Computed values

When rhombohedral ZnPbMg₂Te₄ (R3m, #160) is calculated with PBE, the density is 4.767 g/cm^3, the average nearest-neighbor distance ⟨dNN⟩ is 2.811 Å, the a is 4.568 Å, the c-axis lattice parameter is 48.09 Å and the Pb-site bond length averaged over the 4 nearest neighbours is 3.159 Å.
We ran PBE on Co2ZrWO8 (Amm2) (remark: not the ground state) and found that its density is 5.120 g/cm^3, its average nearest-neighbor distance ⟨dNN⟩ is 1.834 Å, its a is 6.642 Å, its lattice parameter b is 5.952 Å, its c-axis lattice parameter is 8.548 Å and its Co-site bond length averaged over the 6 nearest neighbours is 2.092 Å.
We ran PBEsol on rock-salt RbH (Fm-3m) (-3% biaxial strain in the (001) plane) and found that its density is 2.935 g/cm^3, its average nearest-neighbor distance ⟨dNN⟩ is 2.865 Å, its min. Rb–1NN distance is 2.865 Å, its maximum first-shell bond length around rubidium is 2.981 Å and its lattice strain Δd/d0 of the (001) planes is 0.948 %. Experiment gives unstrained RbH (rock-salt, Fm-3m) a density of 2.595 g/cm³.
We ran PBEsol on tetragonal Na (sodium) (I4/mmm, #139) and found that its density is 1.052 g/cm^3 and its average nearest-neighbor distance ⟨dNN⟩ is 3.612 Å. When Na (Im-3m) is measured, the density is 0.971 g/cm³ (at STP).
We ran PBE on SnPbTeSe (Cm) and found that its density is 7.021 g/cm^3, its average nearest-neighbor distance ⟨dNN⟩ is 3.067 Å, its a is 7.740 Å, its lattice parameter b is 4.465 Å, its c-axis lattice parameter is 14.80 Å and its β (conventional cell) is 99.98 degrees.
We ran r2SCAN+D3(BJ) on orthorhombic InB₇N₈ (Imm2, #44) and found that its density is 3.063 g/cm^3, its average nearest-neighbor distance ⟨dNN⟩ is 1.498 Å, its a is 2.612 Å, its lattice parameter b is 26.62 Å, its c-axis lattice parameter is 4.718 Å and its In-site bond length averaged over the 3 nearest neighbours is 1.779 Å.
When rhombohedral Zn₂GeSnO₆ (R3, #146) is calculated with PBEsol, the density is 6.503 g/cm^3, the average nearest-neighbor distance ⟨dNN⟩ is 1.952 Å, the a is 5.166 Å, the c-axis lattice parameter is 13.86 Å and the Sn-site bond length averaged over the 6 nearest neighbours is 2.076 Å.
When cubic AgMo (Pm-3m, #221) is calculated with PBE, the density is 10.16 g/cm^3, the average nearest-neighbor distance ⟨dNN⟩ is 2.787 Å, the a is 3.218 Å and the minimum distance from Mo to any other atom is 2.787 Å.
We ran PBE on CaMg2N2 (P-3m1) and found that its density is 2.894 g/cm^3, its average nearest-neighbor distance ⟨dNN⟩ is 2.228 Å, its a is 3.555 Å, its c-axis lattice parameter is 6.117 Å and its N-site bond length averaged over the 7 nearest neighbours is 2.363 Å. In the lab, it shows a = 3.54, c = 6.091 Å.
When trigonal ScBP₂ (P3m1, #156) is calculated with PBEsol, the density is 3.120 g/cm^3, the average nearest-neighbor distance ⟨dNN⟩ is 2.112 Å, the a is 3.169 Å, the c-axis lattice parameter is 7.202 Å and the mean first-shell distance ⟨R⟩ for the P site is 1.949 Å.
We ran r²SCAN on Nb3AlC2 (P63/mmc) and found that its density is 6.797 g/cm^3, its average nearest-neighbor distance ⟨dNN⟩ is 2.306 Å, its a is 3.114 Å, its c-axis lattice parameter is 19.19 Å and its mean first-shell distance ⟨R⟩ for the Nb site is 2.207 Å.
When TaMoC2 (P4/mmm) is calculated with PBEsol, the density is 11.84 g/cm^3, the average nearest-neighbor distance ⟨dNN⟩ is 2.188 Å, the a is 3.095 Å, the c-axis lattice parameter is 4.404 Å and the Mo-site bond length averaged over the 6 nearest neighbours is 2.193 Å.
We ran LDA on tetragonal PbZrSr₂O₆ (P4/mmm, #123) and found that its density is 6.657 g/cm^3, its average nearest-neighbor distance ⟨dNN⟩ is 2.225 Å, its a is 5.847 Å, its c-axis lattice parameter is 4.157 Å and its Pb-site bond length averaged over the 6 nearest neighbours is 2.094 Å.
We ran PBEsol on trigonal AuInSb₂ (P3m1, #156) and found that its density is 7.427 g/cm^3, its average nearest-neighbor distance ⟨dNN⟩ is 2.693 Å, its a is 4.295 Å, its c-axis lattice parameter is 7.773 Å and its Au-site bond length averaged over the 4 nearest neighbours is 2.667 Å.
We ran PBE on monoclinic Ni₅S₈ (C2/m, #12) and found that its density is 4.522 g/cm^3, its average nearest-neighbor distance ⟨dNN⟩ is 2.266 Å, its a is 10.12 Å, its lattice parameter b is 6.779 Å, its c-axis lattice parameter is 7.669 Å and its β (conventional cell) is 129.9 degrees.
We ran r2SCAN+D3(BJ) on t-selenium and found that its density is 4.856 g/cm^3, its average nearest-neighbor distance ⟨dNN⟩ is 2.384 Å, its a is 4.316 Å, its c-axis lattice parameter is 5.022 Å and its minimum distance from Se to any other atom is 2.384 Å. Measurements on Se (P3221) find a density of 4.79 g/cm³ (α, blue, hexagonal, 293 K) and a = 4.36 Å (γ, hexagonal).
We ran r²SCAN on ThIrZn (P-62m) and found that its density is 13.26 g/cm^3, its average nearest-neighbor distance ⟨dNN⟩ is 2.794 Å, its a is 7.298 Å, its c-axis lattice parameter is 3.988 Å and its Zn-site bond length averaged over the 12 nearest neighbours is 3.047 Å.
When tetragonal NiCoAl₂ (P4/mmm, #123) is calculated with PBEsol, the density is 6.191 g/cm^3, the average nearest-neighbor distance ⟨dNN⟩ is 2.457 Å, the a is 2.827 Å, the c-axis lattice parameter is 5.757 Å and the Al-site bond length averaged over the 14 nearest neighbours is 2.627 Å.
We ran PBE on tetragonal Ti₂HfC₃ (I4/mmm, #139) and found that its density is 7.760 g/cm^3, its average nearest-neighbor distance ⟨dNN⟩ is 2.155 Å, its a is 3.158 Å, its c-axis lattice parameter is 13.31 Å and its Ti-site bond length averaged over the 6 nearest neighbours is 2.219 Å.
We ran PBEsol on rhombohedral SICl (R-3, #148) and found that its density is 3.016 g/cm^3, its average nearest-neighbor distance ⟨dNN⟩ is 2.513 Å, its a is 17.10 Å, its c-axis lattice parameter is 7.608 Å and its mean first-shell distance ⟨R⟩ for the S site is 2.559 Å.
When orthorhombic GeSnSTe (Amm2, #38) is calculated with rev-vdW-DF2, the density is 5.621 g/cm^3, the average nearest-neighbor distance ⟨dNN⟩ is 2.678 Å, the a is 4.210 Å, the lattice parameter b is 4.171 Å, the c-axis lattice parameter is 11.81 Å and the mean first-shell distance ⟨R⟩ for the Ge site is 2.377 Å.
When Ti5W3 (Im-3m) is calculated with PBE, the density is 10.12 g/cm^3, the average nearest-neighbor distance ⟨dNN⟩ is 2.762 Å, the a is 6.379 Å and the Ti-site bond length averaged over the 8 nearest neighbours is 2.762 Å.
We ran PBEsol on tetragonal VO₂ (vanadium dioxide) (I4₁/amd, #141) and found that its density is 4.322 g/cm^3, its average nearest-neighbor distance ⟨dNN⟩ is 1.903 Å, its a is 3.735 Å, its c-axis lattice parameter is 9.138 Å and its V-site bond length averaged over the 6 nearest neighbours is 1.908 Å. As measured, VO2 (P21/c) has a density of 4.65 g/cm³.
We ran PBE on tetragonal ScCu₂N₂I (I-4m2, #119) and found that its density is 6.152 g/cm^3, its average nearest-neighbor distance ⟨dNN⟩ is 2.190 Å, its a is 4.044 Å, its c-axis lattice parameter is 10.79 Å and its Sc-site bond length averaged over the 4 nearest neighbours is 2.139 Å.